Computed values

Formula & Space group & System & Method & Remark & Result & measured \\
\hline
Pb$_4$MgS$_2$Se$_3$ & R$\bar{3}$m, #166 & - & r2SCAN+SOC & doubtful: the gap is so narrow that the bands may be inverted & hole mass (harmonic mean over directions) 0.092 m_e & - \\
WCuAl & Imma, #74 & - & OFR2 & doubtful: it includes the strain energy of another functional's geometry & formation energy -0.11 eV/atom & - \\
Al$_7$PAs$_6$ & R3m, #160 & - & DFT-PBEsol & - & formation energy -0.45 eV/atom & - \\
C$_{14}$H$_{14}$N$_4$O$_6$ & P$\bar{1}$, #2 & +1.2% uniaxial deformation along [010] & r2SCAN+D3(BJ) & - & computed band gap 2.21 eV & - \\
TaWIr6 & P-6m2 & - & BEEF-vdW & - & volume 15.0 Å³/atom & - \\
PdNi$_3$Au$_3$In$_3$ & P3m1, #156 & -0.8% (0001) biaxial strain & SOGGA11 & - & density of states within about 0.2 eV of the Fermi level 0.563 states/eV per atom; energy relative to the unstrained cell 1.832 meV/atom; mean in-plane stress, positive in tension -1.633 GPa & - \\
OsF6 & R-3 & - & rVV10 & - & volume 13.7 Å³/atom & OsF6 (Pnma): volume = 14.16 Å³/atom (diffraction) \\
ordered Rb$_{0.5}$Na$_{0.5}$PbSb$_{0.25}$As$_{0.75}$ & Cm, #8 & +2% (001) biaxial strain & DFT-PBEsol & - & volume 33.2 Å³/atom & - \\
spinel ZnTi$_2$O$_4$ & - & -2% (111) biaxial strain & GFN1-xTB (tight binding) & - & density of states within about 0.4 eV of the Fermi level 1.237 states/eV per atom; energy relative to the unstrained cell 3.678 meV/atom; mean in-plane stress, positive in tension -3.312 GPa & - \\
AgNiIn$_2$ & P3m1, #156 & - & DFT-PBEsol & - & volume 18.6 Å³/atom & - \\
TiSeTe & P3m1 & - & optB88-vdW & - & density of states within about 0.2 eV of the Fermi level 0.415 states/eV per atom; mean Fermi velocity 3.002 10⁵ m/s & - \\
GeSi6C3 & R3m & at 1.5 GPa & rev-vdW-DF2 & - & density of states within about 0.2 eV of the Fermi level 0.286 states/eV per atom & - \\
GdCuAl$_4$Ge$_2$ & R$\bar{3}$m, #166 & - & PET-OMat-S (machine-learned potential) & - & formation energy -0.35 eV/atom & - \\
V4CuNi3 & Fmm2 & +1.5% biaxial strain in the (001) plane & DFT-r2SCAN & - & density of states within about 0.2 eV of the Fermi level 1.142 states/eV per atom; mean in-plane stress, positive in tension 5.248 GPa & - \\
ordered PbS$_{0.5}$Se$_{0.5}$ & - & ultrathin sheet & PET-OMat-S (machine-learned potential) & - & formation energy -0.49 eV/atom & - \\
YLuO3 & Pnma & +3% biaxial strain in the (100) plane & DFT-PBEsol & - & mean electron effective mass 0.44 m_e & - \\
Fe4CoGa5 & P4/mmm & - & DFT-PBEsol & doubtful & magnetocrystalline anisotropy (positive for an easy axis) -0.006 meV/atom & - \\
inverse spinel Mg2TiO4 & Imma & +3% biaxial strain in the (001) plane, other dimensions held & rigid-ion Morse (force field) & - & energy relative to the unstrained cell 18.75 meV/atom; mean in-plane stress, positive in tension 8.446 GPa & - \\
trigonal Ti2SiCrC4 & P3m1, #156 & at the lattice parameters of Ti2SiMoC4 & DFT-r2SCAN & - & density of states within about 0.4 eV of the Fermi level 0.174 states/eV per atom; spin polarisation near the Fermi level 72.72 %; largest spin moment on one atom 2.305 μB & - \\
BeHgGe$_2$As$_4$ & Aem2, #39 & - & PET-OMAD-S (machine-learned potential) & - & formation energy -0.03 eV/atom & - \\
Ta$_5$Os & P4/mmm, #123 & - & r2SCAN-L & - & density of states within about 0.2 eV of the Fermi level 0.715 states/eV per atom & - \\
CrMnAl$_2$ & P4/mmm, #123 & - & DFT-HSE06 & doubtful & elastic constant C44 86.05 GPa; Poisson's ratio (Hill average) -0.024; longitudinal speed of sound in a polycrystal 5.362 km/s; transverse speed of sound in a polycrystal 3.835 km/s; elastic Debye temperature 497.4 K & - \\
Fe$_5$GaPb$_2$ & I4/mmm, #139 & - & DFT-PBEsol & without LO-TO splitting & highest zone-center phonon frequency 239 cm-1 & - \\
BaAg2MnS4 & I222 & +0.75% shear strain between [001] and [100] & DFT-PBEsol & - & density of states within about 0.2 eV of the Fermi level 0.372 states/eV per atom; spin polarisation near the Fermi level 86.34 %; largest spin moment on one atom 2.852 μB; energy relative to the unstrained cell 0.037 meV/atom; shear stress 0.072 GPa & - \\
Ta$_2$Cu & Fmmm, #69 & - & DFT-r2SCAN & - & computed band gap 0.00 eV & - \\
RaO & P6$_3$/mmc, #194 & - & DD-r2SCANH & - & computed band gap 4.04 eV & - \\
Fe4GaGe3 & R3 & - & DFT-r2SCAN & - & net magnetic moment 0.84 μB/atom & - \\
Ni$_3$CuSn$_3$ & Cm, #8 & - & HSE12s & - & computed band gap 0.00 eV & - \\
C$_5$Cl$_3$MnO$_5$Sn & P2$_1$/c, #14 & - & HSEsol & - & mean electron effective mass 1.65 m_e & - \\
TaNb$_5$As$_6$ & Amm2, #38 & - & DFT-r2SCAN & - & formation energy -0.77 eV/atom & - \\
CoNi$_5$Ge$_3$ & Amm2, #38 & - & MACE-MPA-0 (machine-learned potential) & - & lowest optical phonon at the zone centre (negative if imaginary) 91.43 cm⁻¹ & - \\
BiTeSe$_3$ & P2$_1$/m, #11 & 1 GPa & DFT-HSE06 & - & computed band gap 0.00 eV & - \\